Computed values

* Ge$_2$SiC (#115): PBEsol volume per atom 16.4 A^3/atom
* barium strontium niobium oxide (Ba$_3$SrNb$_2$O$_9$) (#164): r²SCAN volume per atom 15.9 A^3/atom; vs measured: Ba3SrNb2O9 (P63/mmc): volume = 16.33 Å³/atom (diffraction)
* ordered Cd$_{0.75}$Zn$_{0.25}$O (#2), C2/m order: PBE volume per atom 12.7 A^3/atom
* ordered Si$_{0.5}$Sn$_{0.5}$ (#225): PBE volume per atom 22.6 A^3/atom
* ordered Ba$_{0.5}$Sr$_{0.5}$TiO$_3$ (#225), +1.5% biaxial strain in the (001) plane: r²SCAN volume per atom 12.6 A^3/atom
* ordered MgSn$_{0.5}$Si$_{0.5}$N$_2$ (#7): MACE-MPA-0 (machine-learned potential) volume per atom 12.6 A^3/atom
* intermetallic PdNi$_2$ (#164): MEAM (force field) volume per atom 12.5 A^3/atom
* VIr$_4$B$_2$P (#140): PBE volume per atom 12.2 A^3/atom
* ordered Sn$_{0.25}$Si$_{0.75}$O$_2$ (#5): PBEsol volume per atom 15.6 A^3/atom
* yttrium scandium gallium nitride (YSc$_2$Ga$_2$N$_5$) (#166): PBEsol volume per atom 11.1 A^3/atom
* intermetallic FeCoNi (#107): EAM (force field) volume per atom 11.2 A^3/atom
* lanthanum yttrium titanium oxide (LaYTi$_2$O$_6$) (#155), at 8 GPa: PBE volume per atom 11.7 A^3/atom
* NiTaP2 (Pnma): PBE volume per atom 13.8 A^3/atom
* Y2O3 (R-3c), -1.5% biaxial strain in the (0001) plane: PET-OMAD-S (machine-learned potential) volume per atom 14.0 A^3/atom; vs measured: unstrained Y2O3 (Ia-3): volume = 14.81 Å³/atom (diffraction)
* In4AsSb3 (P-4m2), at 3 GPa: PBE volume per atom 32.6 A^3/atom
* Ta2O5 (Cmmm), started as P2/m: r²SCAN volume per atom 13.8 A^3/atom; vs measured: Ta2O5 (Pmmm): volume = 12.73 Å³/atom (diffraction)
* ordered GaTe$_{0.5}$Se$_{0.5}$ (#187), at 1 GPa: rVV10 volume per atom 27.6 A^3/atom
* barium titanium sulfide (BaTiS$_3$) (#194): LDA volume per atom 21.1 A^3/atom; vs measured: volume = 22.92 Å³/atom (diffraction)
* intermetallic Co$_6$Pd (#164), +0.75% biaxial strain in the (0001) plane: PBEsol volume per atom 11.2 A^3/atom
* ruthenium iridium silicide (RuIr$_3$Si$_8$) (#12): PET-OMat-S (machine-learned potential) volume per atom 15.6 A^3/atom
* delta′-Ti$_2$N: GFN1-xTB (tight binding) volume per atom 12.2 A^3/atom; vs measured: volume = 12.58 Å³/atom (diffraction)
* intermetallic SrCa$_6$Cd (#123), -0.8% biaxial strain in the (001) plane: PBEsol volume per atom 37.4 A^3/atom
* MnNiGeSn (F-43m): AM05 volume per atom 15.9 A^3/atom
* RuMoCN (#187), at 6 GPa: MACE-MPA-0 (machine-learned potential) volume per atom 9.8 A^3/atom
* intermetallic ScTaMn$_4$ (#187), +0.8% biaxial strain in the (0001) plane: PBEsol volume per atom 13.0 A^3/atom
* hexagonal LiZnSb (#186), at 1.5 GPa: r²SCAN volume per atom 19.7 A^3/atom
* intermetallic V$_4$Fe$_4$Ga$_7$ (#139): PBE volume per atom 13.8 A^3/atom
* Ge$_2$ZrSnO$_6$ (#160), +2% biaxial strain in the (10-10) plane: LDA volume per atom 13.9 A^3/atom
* yttrium nickel phosphide (YNi$_2$P$_2$) (#139): PBEsol volume per atom 13.7 A^3/atom
* ordered PbGe$_{2.5}$Si$_{2.5}$ (#6): PBE volume per atom 25.2 A^3/atom
* Hf$_3$SiO$_8$ (#71), Imm2 order: SevenNet-0 (machine-learned potential) volume per atom 11.5 A^3/atom
* SnSi$_2$O$_6$ (#5): SevenNet-0 (machine-learned potential) volume per atom 15.0 A^3/atom